crystal & space group & case & method & remark & result & expt. \\
\hline
MoSi2-type Ni$_2$Ta & - & - & r2SCAN & - & density 12.77 g/cm³; mean distance to the nearest neighbour 2.580 Å; lattice constant a 3.149 Å; lattice constant c 7.822 Å & a = 3.16, c = 7.95 Å (diffraction) \\
PbCdAsP & I2$_1$2$_1$2$_1$ & 1:1 superlattice & r2SCAN & - & mean distance from As to its 4 nearest neighbours 2.685 Å & - \\
SnAlTi$_6$ & P$\bar{6}$m2 & 1:1 superlattice & rSCAN & doubtful: it includes the strain energy of another functional's geometry & formation energy -0.31 eV/atom & - \\
ZnRhIrTa & I$\bar{4}$m2 & - & PBEsol+DMFT & - & largest lasting moment of a d shell in the paramagnet 0.048 μB; largest instantaneous moment of a d shell 1.188 μB; mass enhancement of the quasiparticles 1.029 & - \\
ordered HfTe$_{0.5}$Se$_{0.5}$ & Pmc2$_1$ & - & HSE06 & - & theoretical band gap 0.00 eV & - \\
ordered MgCd$_2$Al$_{0.5}$Ga$_{0.5}$ & Amm2 & 1:1 superlattice & PET-OMAD-S (machine-learned potential) & - & volume 20.1 Å³/atom & - \\
AlMgYLa & P4mm & - & revTPSS & - & theoretical band gap 0.00 eV & - \\
zinc-blende Si$_{0.5}$Ge$_{0.5}$ & F$\bar{4}$3m & - & MACE-MPA-0 (machine-learned potential) & - & Vickers hardness (empirical estimate) 6.478 GPa; longitudinal speed of sound in a polycrystal 5.862 km/s; transverse speed of sound in a polycrystal 3.337 km/s; elastic Debye temperature 395.9 K & - \\
fluorite-type Al$_2$Cu & - & - & PBEsol & - & volume 15.7 Å³/atom & Al2Cu (I4/mcm): volume = 14.96 Å³/atom (diffraction) \\
BaSrS6 & C2 & 1 + 1 superlattice & HSE06 & - & formation energy -1.15 eV/atom & - \\
LaZrCo2SiGe & P2/c & 2 + 2 superlattice & PBEsol & - & formation energy -0.73 eV/atom & - \\
CdCoRhTa & I$\bar{4}$m2 & - & PBEsol+DMFT & - & largest lasting moment of a d shell in the paramagnet 0.210 μB; largest instantaneous moment of a d shell 1.448 μB; mass enhancement of the quasiparticles 1.277 & - \\
MnOF$_2$ & P4/mmm & - & r2SCAN & - & formation energy -2.19 eV/atom & - \\
Ti$_3$GeN & Cmcm & - & OFR2 & - & density of states within about 0.4 eV of the Fermi level 0.549 states/eV per atom & - \\
BSe & - & sheet, two layers, turned 180°, Se over a hollow & r2SCAN+rVV10 & - & electron affinity 3.01 eV & - \\
ordered Sr$_{0.5}$Ca$_{0.5}$AgAs & P$\bar{3}$m1 & - & HSEsol & - & mean electron effective mass 0.04 m_e & - \\